optB88-vdW predicts that K2CuAs in Cmcm (at 3 GPa) (remark: doubtful) has a directionally averaged hole effective mass (harmonic mean) of 2.833 m_e.
DFT (PBE) predicts that yttrium niobate in I-4m2 has a directionally averaged hole effective mass (harmonic mean) of 2.848 m_e.
DFT-LDA gives Pb2TiMnO6 in Fm-3m (remark: not the ground state; doubtful) a directionally averaged hole effective mass (harmonic mean) of 1.337 m_e.
DFT (PBEsol) predicts that InGa4AlN6 in Cm (+1% biaxial strain in the (010) plane) has a directionally averaged hole effective mass (harmonic mean) of 0.448 m_e, a strain energy of 2.542 meV per atom and an average in-plane stress (tensile positive) of 3.564 GPa.
DFT (PBEsol) predicts that LiInPI in R3m (at 2 GPa) (remark: doubtful) has a directionally averaged hole effective mass (harmonic mean) of 0.394 m_e.
DFT (PBE) gives ordered CdS0.125Se0.875 in Pm a directionally averaged hole effective mass (harmonic mean) of 0.226 m_e.
DFT-LDA gives ordered Mg0.25Zn0.75O in Pm (+3% shear strain between [100] and [001]) a directionally averaged hole effective mass (harmonic mean) of 0.609 m_e, a strain energy of 1.253 meV per atom and a shear stress of 1.164 GPa.
DFT (PBE) gives LaVAs2Cl2 in Pm (remark: doubtful) a directionally averaged hole effective mass (harmonic mean) of 1.047 m_e.
DFT (PBE) gives Li5TaO5 in C2/m (remark: doubtful) a directionally averaged hole effective mass (harmonic mean) of 1.836 m_e.
DFT (PBEsol) predicts that PbSi5C6 in P31m has a directionally averaged hole effective mass (harmonic mean) of 0.673 m_e.
DFT (PBEsol) predicts that ordered Mg0.5Cd0.5S in R-3m (-1.5% biaxial strain in the (0001) plane) has a directionally averaged hole effective mass (harmonic mean) of 0.689 m_e.
r2SCAN meta-GGA predicts that NaMnBi in P4/nmm has a directionally averaged hole effective mass (harmonic mean) of 0.254 m_e and a maximum atom-resolved spin moment of 4.192 Bohr magnetons. In the lab, it shows an ordered moment of 4.5 μB (powder, for Mn, 16 K, neutron diffraction).
r2SCAN meta-GGA gives sodium manganese dioxide in P-1 (remark: doubtful) a directionally averaged hole effective mass (harmonic mean) of 2.739 m_e.
PBEsol+D3 predicts that Mg3Zn5O8 in Pm (remark: doubtful: the differences between the cells may be largely numerical noise or rounding) has a directionally averaged hole effective mass (harmonic mean) of 0.739 m_e.
PBE+D3 gives wurtzite aluminum antimonide (+1.5% biaxial strain in the (0001) plane) a directionally averaged hole effective mass (harmonic mean) of 0.196 m_e. As measured, unstrained AlSb (zincblende, F-43m) has a hole mass of 0.4 m_e (300 K).
PBE+D3(BJ) gives ordered W0.5Mo0.5S0.25Se1.75 in P3m1 (-1.5% biaxial strain in the (0001) plane) a directionally averaged hole effective mass (harmonic mean) of 1.170 m_e, a strain energy of 6.819 meV per atom and an average in-plane stress (tensile positive) of -3.725 GPa.
DFT (PBEsol) predicts that zinc metastannate in C2/m (-1% uniaxial strain along [010]) (remark: doubtful) has a directionally averaged hole effective mass (harmonic mean) of 2.829 m_e.
rev-vdW-DF2 gives B2NP in P3m1 a directionally averaged hole effective mass (harmonic mean) of 0.333 m_e.
DFT (PBEsol) gives otavite (CdCO3) in R-3c (+0.75% biaxial strain in the (10-10) plane) (remark: doubtful) a directionally averaged hole effective mass (harmonic mean) of 1.657 m_e.
r2SCAN meta-GGA predicts that YGaAl2N4 in C2/m (+0.5% uniaxial strain along [100]) (remark: doubtful) has a directionally averaged hole effective mass (harmonic mean) of 0.489 m_e.
mBJ predicts that theta-aluminum oxide (-1% uniaxial strain along [001]) has a directionally averaged hole effective mass (harmonic mean) of 3.917 m_e.
DFT-LDA predicts that ordered Sc0.6In0.4N in I4/mmm has a directionally averaged hole effective mass (harmonic mean) of 0.527 m_e.
DFT (PBE) gives Ga5AlN6 in Cm (+4.5% biaxial strain in the (100) plane, other dimensions held) a directionally averaged hole effective mass (harmonic mean) of 0.363 m_e, a strain energy of 55.69 meV per atom and an average in-plane stress (tensile positive) of 15.68 GPa.
RPBE gives YAlN2 in P-6m2 (remark: doubtful: the gap is so narrow that the bands may be inverted) a directionally averaged hole effective mass (harmonic mean) of 0.152 m_e.
DFT (PBE) predicts that ordered BaZr0.5Ti0.5O3 in P4/mmm (+1.2% biaxial strain in the (001) plane) has a directionally averaged hole effective mass (harmonic mean) of 1.223 m_e.
DFT (PBEsol) gives α-quartz-type FePO4 in P3121 (-1.5% biaxial strain in the (11-20) plane) (remark: not the ground state; doubtful: the result may have an error that comes from the set-up or the analysis) a directionally averaged hole effective mass (harmonic mean) of 3.844 m_e.
DFT (PBEsol) predicts that KPd2O3 in R-3m (remark: doubtful) has a directionally averaged hole effective mass (harmonic mean) of 1.029 m_e.
rSCAN predicts that ordered Hf0.25Zr0.75O2 in Amm2 (+1% biaxial strain in the (010) plane) has a directionally averaged hole effective mass (harmonic mean) of 1.291 m_e.
DFT-LDA predicts that ordered Mg0.5Zn0.5Cl2 in P-4m2 (+1% uniaxial strain along [110]) (remark: doubtful) has a directionally averaged hole effective mass (harmonic mean) of 1.599 m_e.
DFT (PBEsol) predicts that Ga6P3As2Sb in Cm (remark: doubtful: the gap is so narrow that the bands may be inverted) has a directionally averaged hole effective mass (harmonic mean) of 0.112 m_e.
optB88-vdW predicts that ordered AlSe0.5S0.5 in R3m has a directionally averaged hole effective mass (harmonic mean) of 0.499 m_e.
WC predicts that sodium germanate in Cmc21 has a directionally averaged hole effective mass (harmonic mean) of 3.266 m_e.